Calculated properties

compound & space group & functional & remark & calculated bandgap energy [eV] & measured \\
\hline
Bi3Sb5Te2Se7S3 & P21/m & HSE06 hybrid DFT & - & 0.71 & - \\
Ru$_{3}$Te$_{5}$ & Pmn2$_{1}$ & r2SCAN+rVV10 & - & 0.00 & - \\
Sc$_{3}$MoN$_{5}$ & P2/m & r2SCAN meta-GGA & - & 0.00 & - \\
MgBeS2 & P3m1 & r2SCAN+rVV10 & - & 3.29 & - \\
KTl$_{8}$YTe$_{6}$ & I4/m & r2SCAN+rVV10 & - & 0.60 & - \\
YMnGeO5 & C2/c & HSE06 hybrid DFT & - & 3.38 & - \\
tungsten monophosphide & I4$_{1}$md & r2SCAN meta-GGA & - & 0.00 & WP (Pnma): band gap = 0 eV (a metal, no gap) \\
YCoGaTe$_{5}$ & P-1 & r2SCAN+rVV10 & - & 0.00 & - \\
MgNiBO$_{4}$ & Pnma & HSE06 hybrid DFT & - & 2.32 & - \\
Ti$_{2}$MnGe & F-43m & r2SCAN meta-GGA & - & 0.00 & - \\
germanium(II) fluoride & P2$_{1}$2$_{1}$2$_{1}$ & r2SCAN meta-GGA & - & 4.51 & - \\
Be$_{4}$P$_{2}$S & P4$_{2}$/nmc & HSE06 hybrid DFT & - & 1.46 & - \\
CaMgSe$_{2}$ & R-3m & HSE06 hybrid DFT & - & 3.33 & - \\
cubic perovskite potassium trifluoronickelate & - & HSE06 hybrid DFT & - & 6.19 & band gap = 6.2 eV (cubic perovskite, approximate value) \\
Li2SiO3 & Cmc21 & HSE06 hybrid DFT & - & 7.18 & - \\
silicon dicarbodiimide & Pn-3m & DD-RSH-CAM & - & 7.90 & - \\
CrVTe$_{4}$ & P2$_{1}$/m & r2SCAN+rVV10 & without spin-orbit coupling & 0.09 & - \\
VMoC & Pca21 & r2SCAN meta-GGA & - & 0.00 & VMoC (hexagonal): band gap = 0 eV (a metal, no gap) \\
CaBi$_{2}$SnO$_{8}$ & P2 & HSE06 hybrid DFT & - & 1.60 & - \\
beryllium monoxide & I4$_{1}$md & DD-r2SCANH & - & 7.88 & BeO (adamantine): band gap = 10.5 eV (300 K) \\
NiRhAl$_{2}$ & P4/mmm & r2SCAN meta-GGA & - & 0.00 & - \\
TiTaFe$_{2}$ & Fm-3m & r2SCAN meta-GGA & - & 0.00 & - \\
Rb$_{2}$PdSe$_{2}$ & Immm & DD-r2SCANH with spin-orbit coupling & - & 2.22 & - \\
potassium chlorate(V) & P-6 & DD-RSH-CAM & - & 9.75 & KClO3 (P21/m): band gap = 8.0 eV (reflection and photoemission yield spectra) \\